When CaCr3O4 (space group Pm-3n) is calculated with r²SCAN+U, the formation energy per atom is -2.26 eV/atom. We ran HSE06 on Na8CeZr3O12 (space group C2) and found that its formation energy per atom is -2.61 eV/atom. When Co2MnAl (space group P4/mmm) is calculated with r2SCAN, the formation energy per atom is -0.32 eV/atom. When Co2MnAl (alloy, Pm-3m) is measured, the formation enthalpy is -110.4 kJ/mol (298 K, high-temperature direct synthesis calorimetry). We ran r²SCAN+rVV10 on NiSnTe3 (space group Pnma) and found that its formation energy per atom is -0.18 eV/atom. We ran r2SCAN on HfTi2C3 (space group Immm) and found that its formation energy per atom is -0.97 eV/atom. We ran r2SCAN on YZn2MoO6 (space group Pca21) and found that its formation energy per atom is -2.37 eV/atom. We ran r2SCAN on Pt3C (space group P21/m) and found that its formation energy per atom is 0.07 eV/atom. We ran HSE06 on Zr3GeO8 (space group P-43m) and found that its formation energy per atom is -3.13 eV/atom. We ran r2SCAN on Ca2Sc2O5 (space group Cmcm) and found that its formation energy per atom is -3.55 eV/atom. We ran r2SCAN on Ag2Pd3S4 (space group P21/c) and found that its formation energy per atom is -0.33 eV/atom. When CuTiSe2 (space group Cm) is calculated with r2SCAN, the formation energy per atom is -0.89 eV/atom. We ran r²SCAN+U on cobalt monoxide (CoO) (space group C2/m) and found that its formation energy per atom is -1.19 eV/atom. Experimentally, CoO (Fm-3m) has a formation enthalpy of -57.5 kcal/mol (298 K, crystalline).